Calculated properties

compound, symmetry, system, theory, remark, result, experiment
KSrHfBiO6, F-43m, -, HSE06@PBE, -, theoretical band gap 3.0 eV, -
Pb6SeS2Te3, P31m, -, HSE06 hybrid DFT, -, theoretical smallest direct gap 1.448 eV, -
Sr2CuWSe6, Fm-3m, -, PET-OMAD-S (machine-learned potential), without LO-TO splitting, highest zone-center phonon frequency 268 cm-1, -
InLi3O2, Cmme, -, r²SCAN+D4, -, density of states within about 0.4 eV of the Fermi level 0.141 states/eV per atom, -
PdNiIn3, P3m1, +0.75% uniaxial strain along [0001], PET-OMAD-S (machine-learned potential), -, volume 19 Å³/atom, -
strontium titanate, P4mm, -, rigid-ion Morse (force field), doubtful, volume 12 Å³/atom, SrTiO3 (Pm-3m): volume 11.91 Å³/atom (diffraction)
Co3IrSi4, R3, -, GFN1-xTB (tight binding), without LO-TO splitting, highest zone-center phonon frequency 387 cm-1, -
V3WO8, Cmmm, -, optB86b-vdW, -, theoretical band gap 0.0 eV, -
TiNbVSi6, P2, -, GGA-PBE, -, formation energy -0.5 eV/atom, -
1T-hafnium disulfide, -, strained +3.38% in shear between [1-100] and [11-20], GW (G0W0@PBE), -, theoretical band gap 1.7 eV, "unstrained HfS2 (CdI2-type layered hexagonal, P-3m1): band gap 2.01 eV (single crystal, 300 K, optical absorption)"
FeSi-type RuSi, P213, -, GGA-PBE, without LO-TO splitting, highest zone-center phonon frequency 434 cm-1, -
Al2PSb, P4/mmm, -, r2SCAN meta-GGA, -, density of states within about 0.2 eV of the Fermi level 0.443 states/eV per atom; mean Fermi velocity 6.100 10⁵ m/s, -
GeBi4Te7, P-3m1, -, LDA (VWN), -, hole mass (harmonic mean over directions) 0.084 m_e, -
CoNiCuAl3, Amm2, -, r2SCAN meta-GGA, -, formation energy -0.5 eV/atom, -
Ag2CrO4, Cmcm, on the lattice of Na2CrO4, r2SCAN meta-GGA, doubtful, mean electron effective mass 1.71 m_e, -
L12 SnPt3, -, -, GGA-PBE, without LO-TO splitting, highest zone-center phonon frequency 165 cm-1, -
Nb2WMoS8, Pmm2, +1% uniaxial strain along [100], PBE+D3(BJ), -, theoretical band gap 0.0 eV, -
B2 NiGa, Pm-3m, -, GGA-PBE, -, formation energy -0.4 eV/atom, "formation enthalpy -89.81 kJ/mol (powder, 298 K, direct synthesis calorimetry)"
Sn5Ge3, P-43m, +2.4% biaxial strain in the (001) plane, GGA-PBE, -, "density of states within about 0.2 eV of the Fermi level 0.093 states/eV per atom; energy relative to the unstrained cell 7.471 meV/atom; mean in-plane stress, positive in tension 1.482 GPa", -
indium monotelluride, P6_3/mmc, -, PBE+D3(BJ), -, volume 35 Å³/atom, InTe (Fm-3m): volume 29.22 Å³/atom (diffraction)
Sn2PO4Cl, Ama2, (001) plane strained biaxially by -1.6%, PET-OMAD-S (machine-learned potential), -, volume 17 Å³/atom, unstrained Sn2PO4Cl (Ama2): volume 17.37 Å³/atom (diffraction)
GaCu2InO4, C2/m, -, GGA-PBEsol, -, theoretical smallest direct gap 0.685 eV, -
Ru2RhPt, P3m1, -2.4% [1-100] uniaxial strain, GGA-PBEsol, -, "energy relative to the unstrained cell 11.22 meV/atom; uniaxial stress, positive in tension -11.13 GPa", -
MnCo3, P6_3/mmc, -, GGA-PBEsol, "doubtful: the run may have ended in a false, metastable or unconverged electronic or spin state", density 9.636 g/cm³; mean distance to the nearest neighbour 2.398 Å; lattice constant a 4.866 Å; lattice constant c 3.895 Å; shortest distance from Co to another atom 2.398 Å, -
CaAg2CrF7, Ima2, -, r2SCAN meta-GGA, -, largest spin moment on one atom 2.870 μB, -
SnSiGe2, Cm, "Cm ordered phase, 61% dissimilar pairs", GGA-PBE, -, lattice constant a 21.59 Å; lattice constant b 4.162 Å; lattice constant c 7.243 Å; density 4.737 g/cm³; mean distance to the nearest neighbour 2.491 Å; β of the conventional cell 109.3 °, -
CuInC2O6, R-3, under an applied pressure of 4.5 GPa, PBE+U, -, volume 11 Å³/atom, -
SnGeSi2O8, P1, (001) plane strained biaxially by -1.2%, GGA-PBEsol, -, mean electron effective mass 0.61 m_e, -
BiSi2TaO8, I-4m2, -, MACE-MPA-0 (machine-learned potential), -, volume 12 Å³/atom, -
SrPbS3, R3m, -, GGA-PBE, -, density of states within about 0.2 eV of the Fermi level 0.273 states/eV per atom, -
AgCrTe2, R3m, +2% biaxial strain in the (0001) plane, LDA (VWN), -, theoretical band gap 0.0 eV, -
In2AlP2As, P3m1, "+3% biaxial strain in the (0001) plane, other dimensions held", r2SCAN meta-GGA, -, theoretical smallest direct gap 0.874 eV, -